Calculated properties

Fe$_{2}$O$_{3}$ [R$\bar{3}$c], +1.6% biaxial strain in the (0001) plane, other dimensions held by DFT-PBEsol (remark: doubtful: the run may have ended in a false, metastable or unconverged electronic or spin state) -> density of states within about 0.2 eV of the Fermi level 0.846 states/eV per atom, spin polarisation near the Fermi level -94.86 %, largest spin moment on one atom 0.939 μB, energy relative to the unstrained cell 7.179 meV/atom, mean in-plane stress, positive in tension 9.224 GPa; vs expt.: unstrained Fe2O3 (R-3c): ordered moment = 4.22 μB (powder, for Fe, neutron diffraction)
NiMn [R$\bar{3}$m] by DFT-PBE (remark: doubtful) -> density of states within about 0.2 eV of the Fermi level 1.636 states/eV per atom, mean Fermi velocity 2.835 10⁵ m/s
NiAgAl2 [R3m], +3% biaxial strain in the (0001) plane, other dimensions held by DFT-r2SCAN -> density of states within about 0.2 eV of the Fermi level 0.500 states/eV per atom, mean Fermi velocity 5.461 10⁵ m/s
CaIn$_{2}$ [P6$_{3}$/mmc], +1.2% biaxial strain in the (0001) plane by DFT (LDA) -> density of states within about 0.2 eV of the Fermi level 0.188 states/eV per atom, energy relative to the unstrained cell 3.020 meV/atom, mean in-plane stress, positive in tension 1.496 GPa
GaAl$_{2}$ [P$\bar{3}$m1], +1.2% biaxial strain in the (0001) plane by DFT (LDA) -> density of states within about 0.2 eV of the Fermi level 0.384 states/eV per atom, mean Fermi velocity 13.84 10⁵ m/s, energy relative to the unstrained cell 0.808 meV/atom, mean in-plane stress, positive in tension 0.479 GPa
MgGeN$_{2}$ [P$\bar{6}$m2] by DFT-r2SCAN (remark: doubtful) -> density of states within about 0.2 eV of the Fermi level 0.061 states/eV per atom
AgCoAl [I4mm], +3% biaxial strain in the (001) plane by revPBE -> density of states within about 0.2 eV of the Fermi level 0.489 states/eV per atom
Ti$_{2}$TaVSi$_{4}$ [Pmm2] by DFT (LDA) -> density of states within about 0.2 eV of the Fermi level 0.538 states/eV per atom
CdSiN$_{2}$ [P$\bar{6}$m2], on the lattice of ZnSiN2 by DFT (LDA) -> density of states within about 0.2 eV of the Fermi level 0.363 states/eV per atom, mean Fermi velocity 5.676 10⁵ m/s
HgMnSe$_{2}$ [R3m] by SCAN (remark: doubtful) -> density of states within about 0.2 eV of the Fermi level 0.013 states/eV per atom
Y$_{2}$Ni$_{3}$AsCl [R3m], on the lattice of Y2Ni3PCl by DFT-PBE -> density of states within about 0.2 eV of the Fermi level 0.482 states/eV per atom
Ti$_{2}$TaNbRu$_{4}$ [P4/mmm], +2% uniaxial strain along [110] by r2SCAN+rVV10 (remark: doubtful) -> density of states within about 0.2 eV of the Fermi level 0.771 states/eV per atom
Mn$_{5}$NiSnGe [Amm2] by DFT (LDA) -> density of states within about 0.2 eV of the Fermi level 0.960 states/eV per atom, spin polarisation near the Fermi level 20.45 %, largest spin moment on one atom 1.834 μB
D03 Ni$_{3}$Sb by LAK -> density of states within about 0.2 eV of the Fermi level 0.656 states/eV per atom, mean Fermi velocity 5.276 10⁵ m/s
MnFe$_{3}$Co$_{4}$ [Cm], +0.8% biaxial strain in the (001) plane by DFT-PBEsol (remark: doubtful) -> density of states within about 0.2 eV of the Fermi level 1.018 states/eV per atom
ScTi$_{3}$N$_{4}$ [Pm$\bar{3}$m], +1% biaxial strain in the (001) plane by DFT-PBE -> density of states within about 0.2 eV of the Fermi level 0.396 states/eV per atom, energy relative to the unstrained cell 3.626 meV/atom, mean in-plane stress, positive in tension 5.732 GPa
Li$_{2}$IrOsO$_{6}$ [R$\bar{3}$] by DFT (LDA) -> density of states within about 0.2 eV of the Fermi level 0.427 states/eV per atom
TaWMoS$_{6}$, 2D sheet by DFT-r2SCAN -> density of states within about 0.2 eV of the Fermi level 0.299 states/eV per atom
HfSnP$_{2}$I$_{2}$ [Pm] by optB88-vdW -> density of states within about 0.2 eV of the Fermi level 0.367 states/eV per atom
δ′-LiAl$_{3}$, +4.5% shear strain between [001] and [110] by r2SCAN+D3(BJ)-ATM -> density of states within about 0.2 eV of the Fermi level 0.293 states/eV per atom, mean Fermi velocity 12.25 10⁵ m/s, energy relative to the unstrained cell 5.538 meV/atom, shear stress 2.464 GPa
CoCuAl$_{2}$ [Fm$\bar{3}$m] by DFT-PBEsol -> density of states within about 0.2 eV of the Fermi level 0.532 states/eV per atom, mean Fermi velocity 5.431 10⁵ m/s
MgMo4Al [C2/m], -2.4% biaxial strain in the (001) plane by DFT-r2SCAN -> density of states within about 0.2 eV of the Fermi level 0.698 states/eV per atom, energy relative to the unstrained cell 14.72 meV/atom, mean in-plane stress, positive in tension -6.144 GPa
TaNbMo$_{2}$ [P2/m] by SCAN -> density of states within about 0.2 eV of the Fermi level 0.656 states/eV per atom, mean Fermi velocity 6.097 10⁵ m/s
CoAgAlSb [Pmn21] by r2SCAN+rVV10 -> density of states within about 0.2 eV of the Fermi level 0.522 states/eV per atom